Calculated properties

[MACE-MPA-0 (machine-learned potential)] PbMn4Nb in F-43m: lowest zone-center optical phonon frequency (negative if imaginary) = 76.49 cm^-1
[GW (G0W0@r²SCAN)] o-HfO2 in Pca21, -3% uniaxial strain parallel to [001]: theoretical VBM–CBM gap = 6.29 eV [measured: unstrained HfO2 (monoclinic, P21/c): band gap 5.7 eV]
[PET-OMAD-S (machine-learned potential)] Sc2PBi in P63/mmc: G_VRH = 37.44 GPa, E_VRH = 96.92 GPa, elastic stiffness constant C11 = 105.0 GPa, elastic stiffness constant C12 = 52.98 GPa, elastic stiffness constant C13 = 66.42 GPa, elastic stiffness constant C33 = 137.4 GPa
[DFT (LDA)] In4Sb3Se in Pmm2: N(E) within ~0.2 eV of EF = 0.445 states/eV per atom
[DFT (r2SCAN)] PtPbS in Pca21, on the lattice of PtSnS: average nearest-neighbor distance ⟨dNN⟩ = 2.495 Å, average distance from the Pb site to its 4 nearest neighbors = 2.678 Å
[DFT (r2SCAN)] Cu3SrS2O2 in Amm2: cell volume per atom = 17.4 Å^3/atom
[HISS+SOC] Sn2AgAuBa in F222: N(E) within ~0.4 eV of EF = 0.320 states/eV per atom
[sX-LDA] SeOF2 in P21/m, at 4 GPa: theoretical minimum direct band gap = 5.277 eV
[PET-OMAD-S (machine-learned potential)] PdHf2Mg2 in I4/mmm: compression modulus = 69 GPa
[hybrid DFT (HSE06)] HfNbC2 in R-3m, +3% biaxial strain in the (11-20) plane: theoretical VBM–CBM gap = 0.00 eV
[HISS] TaZrSi4 in Cm: theoretical VBM–CBM gap = 0.00 eV
[DFT-PBEsol] Hf2NbSi in P4/mmm, on the lattice of Hf2NbGa (remark: doubtful): c-axis resistivity–mean free path product = 18.77 10⁻¹⁶ Ω m²
[DFT (r2SCAN)] V2ZnCa3O8 in R-3m (remark: doubtful: the run may have ended in a false, metastable or unconverged electronic or spin state): largest normal-mode wavenumber at the simulation cell's Brillouin-zone center = 736.9 cm^-1
[hybrid DFT (HSE06)] Cu2Ga2Se3S in C2, at 4 GPa: theoretical VBM–CBM gap = 1.77 eV [measured: CuGaS0.5Se1.5 (alloy, I-42d) at ambient pressure: band gap 1.87 eV (experimental value quoted from Samanta)]
[DSH+SOC] Rb2LiTlI4 in P2/m: theoretical minimum direct band gap = 4.925 eV
[DFT (LDA)] SnHgSe in Cmme (remark: without LO-TO splitting): highest phonon wavenumber at q = 0 (without LO–TO splitting) = 135 cm^-1
[hybrid DFT (HSE06)] AgBS2 in P21: theoretical minimum direct band gap = 2.260 eV
[PET-MAD-S 1.6 (machine-learned potential)] PbRa2BaF8 in P4/mmm: formation enthalpy = -3.76 eV/atom
[DFT (LDA)] CaCo2Si2 in I4/mmm: N(E) within ~0.4 eV of EF = 0.491 states/eV per atom
[r²SCAN-L] Sr2Si3Al in P-6m2: cell volume per atom = 23.7 Å^3/atom
[HISS] cubic AlP, +4.5% shear, axes [110] and [001]: theoretical VBM–CBM gap = 2.37 eV [measured: unstrained AlP (F-43m): band gap 2.45 eV (300 K)]
[N12-SX] GeSi2 in Imma, 4 GPa: theoretical VBM–CBM gap = 1.06 eV
[hybrid DFT (HSE06)] HfLu2MgO6 in R-3: theoretical minimum direct band gap = 6.038 eV, mh* (harmonic average over directions) = 3.196 m0
[r²SCAN+rVV10] Cd2LaCaSi2 in Imm2: N(E) within ~0.4 eV of EF = 0.473 states/eV per atom